First-principles data

Within RS-DDH, wurtzite InP (space group P6$_3$mc, No. 186) is found to have a calculated largest eigenvalue gap in the neighborhood of the Fermi level of 1.329 eV and a calculated occupied-unoccupied gap of 1.329 eV. As measured, InP (P63mc) has a band gap of 1.42 eV (nanostructure, 300 K, photoluminescence). Within HSE, indium incorporated on the aluminum sublattice ($\mathrm{In_{Al}}$) in AlBP$_2$ (space group Pmn2$_1$, No. 31) (1 in every 8 substituted) is found to have a calculated largest eigenvalue gap in the neighborhood of the Fermi level of 1.092 eV and a calculated occupied-unoccupied gap of 1.092 eV. Within LDA, a neutral N vacancy (next to 4 Ga) in InGaN2 (space group P-4m2) (32-atom cell) is found to have a calculated largest eigenvalue gap in the neighborhood of the Fermi level of 0.786 eV and a calculated occupied-unoccupied gap of 0.000 eV. Experiment gives In0.5Ga0.5N (alloy, wurtzite, P63mc) a band gap of 1.75 eV (film, 295 K, optical absorption). Within GGA-PBEsol, Mg$_4$Cd$_4$Se$_5$Te$_3$ (space group Pm, No. 6) is found to have a calculated largest eigenvalue gap in the neighborhood of the Fermi level of 0.935 eV and a calculated occupied-unoccupied gap of 0.935 eV. Bismuth incorporated on the mercury sublattice ($\mathrm{Bi_{Hg}}$) in beta-HgS (space group F-43m, No. 216) (1 in every 16 substituted) was studied in GGA-PBEsol, where its calculated largest eigenvalue gap in the neighborhood of the Fermi level equals 0.220 eV and its calculated occupied-unoccupied gap equals 0.000 eV. Experimentally, HgS (F-43m) has an optical gap of 0.54 eV (film, absorption edge from transmission and reflection). Cs$_2$TlSb (space group P2$_1$/m, No. 11) was studied in HISS, where its calculated largest eigenvalue gap in the neighborhood of the Fermi level equals 0.886 eV and its calculated occupied-unoccupied gap equals 0.886 eV. Phosphorus incorporated on the sulfur sublattice ($\mathrm{P_{S}}$) (site 3 of 3) in BaAu$_2$SiS$_3$Se (space group P1, No. 1) (doped with 8.33% phosphorus) was studied in r²SCAN+SOC, where its calculated largest eigenvalue gap in the neighborhood of the Fermi level equals 1.128 eV and its calculated occupied-unoccupied gap equals 0.000 eV. A neutral Se-on-Te antisite (3-fold site) in a sheet of Te2Se (48-atom cell) was studied in HSE, where its calculated largest eigenvalue gap in the neighborhood of the Fermi level equals 1.052 eV and its calculated occupied-unoccupied gap equals 1.052 eV. Within CAM-B3LYP, Cd$_2$Hg$_3$Se$_2$Te$_3$ (space group Cm, No. 8) is found to have a calculated largest eigenvalue gap in the neighborhood of the Fermi level of 2.365 eV and a calculated occupied-unoccupied gap of 2.365 eV. A neutral vacant tellurium site ($\mathrm{Va_{Te}}$) (site 2 of 8) in Cd$_3$Zn$_5$Te$_8$ (space group R3m, No. 160) (periodic cell with 48 atoms) was studied in HSE, where its calculated largest eigenvalue gap in the neighborhood of the Fermi level equals 1.549 eV and its calculated occupied-unoccupied gap equals 1.549 eV. Within r²SCANh, a neutral vacant hydrogen site ($\mathrm{Va_{H}}$) (6-fold site) in Fr$_2$MgH$_4$ (space group I4/mmm, No. 139) (periodic cell with 35 atoms) is found to have a calculated largest eigenvalue gap in the neighborhood of the Fermi level of 2.353 eV, a calculated occupied-unoccupied gap of 1.074 eV, a total spin moment m$_s$ of the cell of 1 μ_B and a max. atomic spin moment m$_s$ of 0.023 μ_B. Within r²SCAN+rVV10, phosphorus incorporated on the selenium sublattice ($\mathrm{P_{Se}}$) in Ag$_3$NO$_3$Se (space group R3c, No. 161) (1 in every 4 substituted) is found to have a calculated largest eigenvalue gap in the neighborhood of the Fermi level of 0.883 eV and a calculated occupied-unoccupied gap of 0.000 eV. CsLiTlBi (space group R3m, No. 160) was studied in DSH, where its calculated largest eigenvalue gap in the neighborhood of the Fermi level equals 0.752 eV and its calculated occupied-unoccupied gap equals 0.752 eV. A neutral lutetium antisite on the lanthanum site ($\mathrm{Lu_{La}}$) in LaLuAl$_2$O$_6$ (space group Imm2, No. 44) (periodic cell with 40 atoms) was studied in r²SCANh, where its calculated largest eigenvalue gap in the neighborhood of the Fermi level equals 5.841 eV and its calculated occupied-unoccupied gap equals 5.841 eV. Selenium incorporated on the chlorine sublattice ($\mathrm{Se_{Cl}}$) (next to 1 V) in K$_2$VCl$_3$F (space group Immm, No. 71) (1 in every 15 substituted) was studied in HSE (remark: not the ground state), where its calculated largest eigenvalue gap in the neighborhood of the Fermi level equals 1.933 eV, its calculated occupied-unoccupied gap equals 1.933 eV, its total spin moment m$_s$ of the cell equals 14 μ_B and its max. atomic spin moment m$_s$ equals 2.397 μ_B. Pb substituting for Y (site 2 of 2) in Gd3YO6 (space group R-3) (1 in 4) was studied in HSE, where its calculated largest eigenvalue gap in the neighborhood of the Fermi level equals 2.733 eV, its calculated occupied-unoccupied gap equals 1.094 eV, its total spin moment m$_s$ of the cell equals 85 μ_B and its max. atomic spin moment m$_s$ equals 6.923 μ_B. Within HSE, Li$_2$ZnSi (space group F-43m, No. 216) is found to have a calculated largest eigenvalue gap in the neighborhood of the Fermi level of 0.564 eV and a calculated occupied-unoccupied gap of 0.564 eV. Fluorine incorporated on the oxygen sublattice ($\mathrm{F_{O}}$) (site 2 of 4) in Ti$_3$SnO$_8$ (space group P2, No. 3) (1 in every 32 substituted) was studied in HSE, where its calculated largest eigenvalue gap in the neighborhood of the Fermi level equals 3.946 eV and its calculated occupied-unoccupied gap equals 0.000 eV. Ca$_5$P$_8$ (space group C2/m, No. 12) was studied in HSE, where its calculated largest eigenvalue gap in the neighborhood of the Fermi level equals 1.874 eV and its calculated occupied-unoccupied gap equals 1.874 eV. Cs2LiCoC6N6 (space group Fm-3m) was studied in HSE, where its calculated largest eigenvalue gap in the neighborhood of the Fermi level equals 6.770 eV and its calculated occupied-unoccupied gap equals 6.770 eV. A neutral phosphorus antisite on the arsenic site ($\mathrm{P_{As}}$) (next to 2 Al and 2 In) in In$_5$AlP$_4$As$_2$ (space group Pm, No. 6) (periodic cell with 24 atoms) was studied in optPBE-vdW, where its calculated largest eigenvalue gap in the neighborhood of the Fermi level equals 0.510 eV and its calculated occupied-unoccupied gap equals 0.510 eV. Within r²SCANh, a neutral vacant lanthanum site ($\mathrm{Va_{La}}$) in LaPO$_4$ (space group P2$_1$/c, No. 14) (periodic cell with 24 atoms) is found to have a calculated largest eigenvalue gap in the neighborhood of the Fermi level of 4.924 eV, a calculated occupied-unoccupied gap of 0.675 eV, a total spin moment m$_s$ of the cell of 3 μ_B and a max. atomic spin moment m$_s$ of 0.506 μ_B. Experiment gives undoped LaPO4 (P21/c) a band gap of 8.7 eV. Within r²SCAN, Ba substituting for Cs in CsAgAu2Se2 (space group C2/m) (1 in 6) is found to have a calculated largest eigenvalue gap in the neighborhood of the Fermi level of 1.637 eV and a calculated occupied-unoccupied gap of 0.000 eV. Within r²SCAN, rhenium incorporated on the lutetium sublattice ($\mathrm{Re_{Lu}}$) in M-type LuTaO$_4$ (doped with 25% rhenium) is found to have a calculated largest eigenvalue gap in the neighborhood of the Fermi level of 2.317 eV and a calculated occupied-unoccupied gap of 0.557 eV. Within r²SCAN0, selenium incorporated on the oxygen sublattice ($\mathrm{Se_{O}}$) (site 1 of 4) in GaNbO$_4$ (space group C2/m, No. 12) (1 in every 24 substituted) is found to have a calculated largest eigenvalue gap in the neighborhood of the Fermi level of 4.123 eV and a calculated occupied-unoccupied gap of 4.123 eV. Within r²SCAN, Ge$_3$Si$_2$ (space group C2/c, No. 15) is found to have a calculated largest eigenvalue gap in the neighborhood of the Fermi level of 0.653 eV and a calculated occupied-unoccupied gap of 0.653 eV. Experiment gives Si0.4Ge0.6 (alloy, amorphous) an optical gap of 1.53 eV (film, hydrogenated (about 10 at.% H), E04 gap (absorption 10^4 cm-1), photothermal deflection spectroscopy). Within HSE06+D3(BJ), In$_2$TeSe (space group P3m1, No. 156) is found to have a calculated largest eigenvalue gap in the neighborhood of the Fermi level of 0.863 eV and a calculated occupied-unoccupied gap of 0.863 eV. Zn$_3$Mo$_2$O$_9$ (space group P2$_1$/m, No. 11) was studied in HSE, where its calculated largest eigenvalue gap in the neighborhood of the Fermi level equals 4.450 eV and its calculated occupied-unoccupied gap equals 4.450 eV. Nickel incorporated on the copper sublattice ($\mathrm{Ni_{Cu}}$) (site 2 of 2) in mohite (Cu$_2$SnS$_3$) (1 in every 12 substituted) was studied in HSE, where its calculated largest eigenvalue gap in the neighborhood of the Fermi level equals 0.717 eV, its calculated occupied-unoccupied gap equals 0.717 eV, its total spin moment m$_s$ of the cell equals 1 μ_B and its max. atomic spin moment m$_s$ equals 0.952 μ_B. A neutral mercury antisite on the sulfur site ($\mathrm{Hg_{S}}$) (site 3 of 3) in HgZn$_3$S$_3$Se (space group R3m, No. 160) (periodic cell with 32 atoms) was studied in r²SCAN, where its calculated largest eigenvalue gap in the neighborhood of the Fermi level equals 1.256 eV and its calculated occupied-unoccupied gap equals 0.110 eV. Within DD-RSH-CAM, SrHfO$_3$ (space group Cmcm, No. 63) is found to have a calculated largest eigenvalue gap in the neighborhood of the Fermi level of 7.047 eV and a calculated occupied-unoccupied gap of 7.047 eV. In the lab, SrHfO3 (cubic perovskite, Pm-3m) shows a band gap of 6.1 eV. Within DSH, SrLuCuSe3 (space group Cmcm) is found to have a calculated largest eigenvalue gap in the neighborhood of the Fermi level of 2.332 eV and a calculated occupied-unoccupied gap of 2.332 eV.